First-principles data

compound & symmetry & case & method & result & experiment \\
\hline
GaBNSb & P3m1, No. 156 & - & r2SCAN+rVV10 & D_calc 5.519 g cm⁻³; average nearest-neighbor distance ⟨dNN⟩ 2.183 Å; a-axis length 2.768 Å; c lattice constant 9.810 Å; average of the 9 shortest interatomic distances from the Sb site 2.909 Å & - \\
ordered ZrS0.5Se0.5Te & P3m1, No. 156 & - & PBE+D3(BJ) & D_calc 5.879 g cm⁻³; average nearest-neighbor distance ⟨dNN⟩ 2.726 Å; a-axis length 3.778 Å & - \\
VNi2Si & Pmm2, No. 25 & - & DFT (PBE) & D_calc 6.990 g cm⁻³; average nearest-neighbor distance ⟨dNN⟩ 2.446 Å; a-axis length 2.602 Å; length of lattice vector b 3.440 Å; c lattice constant 5.212 Å; average of the 10 shortest interatomic distances from the V site 2.563 Å & - \\
barium monosilicide & Cmcm, No. 63 & - & DFT (PBEsol) & D_calc 4.509 g cm⁻³; average nearest-neighbor distance ⟨dNN⟩ 2.921 Å; a-axis length 4.979 Å; length of lattice vector b 11.96 Å; c lattice constant 4.090 Å; average of the 2 shortest interatomic distances from the Si site 2.470 Å & density 4.433 g/cm³ (X-ray), a = 5.028, b = 11.929, c = 4.131 Å (diffraction, on the paper's own axes) \\
Al6PAs2Sb3 & P3m1, No. 156 & - & DFT (PBEsol) & D_calc 3.847 g cm⁻³; average nearest-neighbor distance ⟨dNN⟩ 2.509 Å; a-axis length 4.157 Å; c lattice constant 20.42 Å; average of the 4 shortest interatomic distances from the Al site 2.551 Å & - \\
Rb2PNO6 & Pm & - & DFT (PBEsol) & D_calc 2.679 g cm⁻³; average nearest-neighbor distance ⟨dNN⟩ 1.664 Å; a-axis length 4.817 Å; length of lattice vector b 5.775 Å; c lattice constant 7.251 Å; β (conventional cell) 106.5 degrees & - \\
PbBa2Sb2 & Cmc21, No. 36 & - & DFT (PBEsol) & D_calc 6.298 g cm⁻³; average nearest-neighbor distance ⟨dNN⟩ 3.185 Å; a-axis length 4.758 Å; length of lattice vector b 21.58 Å; c lattice constant 7.451 Å; d_avg (Sb site to first-shell neighbours) 3.013 Å & - \\
Li2CuSb & F-43m & +2% biaxial strain in the (001) plane & DFT (PBEsol) & D_calc 5.314 g cm⁻³; average nearest-neighbor distance ⟨dNN⟩ 2.725 Å; minimum first-shell coordination distance d_min of Li 2.725 Å; maximum distance from Li to its first-shell neighbors 2.725 Å; strain component in the direction normal to (001) -2.166 % & - \\
ScGe2SbS5 & P3m1, No. 156 & - & rev-vdW-DF2 & D_calc 4.080 g cm⁻³; average nearest-neighbor distance ⟨dNN⟩ 2.628 Å; a-axis length 3.808 Å; c lattice constant 15.31 Å; d_avg (S site to first-shell neighbours) 2.705 Å & - \\
CoPtLu2C2 & Pmmm, No. 47 & - & DFT (PBEsol) & D_calc 11.81 g cm⁻³; average nearest-neighbor distance ⟨dNN⟩ 2.042 Å; a-axis length 3.553 Å; length of lattice vector b 3.785 Å; c lattice constant 6.563 Å; average of the 2 shortest interatomic distances from the Pt site 1.892 Å & - \\
Ti2PbBaO6 & Pmm2, No. 25 & - & DFT (PBE) & D_calc 6.346 g cm⁻³; average nearest-neighbor distance ⟨dNN⟩ 2.026 Å; a-axis length 3.907 Å; length of lattice vector b 7.800 Å; c lattice constant 4.605 Å; average of the 8 shortest interatomic distances from the Ba site 2.794 Å & - \\
Cd2OTe & P3m1 & - & DFT (PBE) & D_calc 6.059 g cm⁻³; average nearest-neighbor distance ⟨dNN⟩ 2.383 Å; a-axis length 4.065 Å; c lattice constant 7.057 Å; d_avg (Cd site to first-shell neighbours) 2.339 Å & - \\
ZnSnSeTe & R3m, No. 160 & - & rVV10 & D_calc 5.470 g cm⁻³; average nearest-neighbor distance ⟨dNN⟩ 2.732 Å; a-axis length 4.172 Å; c lattice constant 23.61 Å; average of the 6 shortest interatomic distances from the Zn site 3.081 Å & - \\
SnCdCu2O4 & P-3m1, No. 164 & - & PBE+D3(BJ) & D_calc 6.750 g cm⁻³; average nearest-neighbor distance ⟨dNN⟩ 2.122 Å; a-axis length 3.282 Å; c lattice constant 11.14 Å; average of the 6 shortest interatomic distances from the Sn site 2.149 Å & - \\
GaIn2 & P-62m, No. 189 & - & DFT (r2SCAN) & D_calc 6.952 g cm⁻³; average nearest-neighbor distance ⟨dNN⟩ 3.028 Å; a-axis length 8.380 Å; c lattice constant 3.527 Å; d_avg (In site to first-shell neighbours) 3.289 Å & - \\
Cd2SbI & P4/mmm, No. 123 & - & DFT (PBE) & D_calc 6.531 g cm⁻³; average nearest-neighbor distance ⟨dNN⟩ 3.092 Å; a-axis length 4.413 Å; c lattice constant 6.183 Å; average of the 6 shortest interatomic distances from the Cd site 3.111 Å & - \\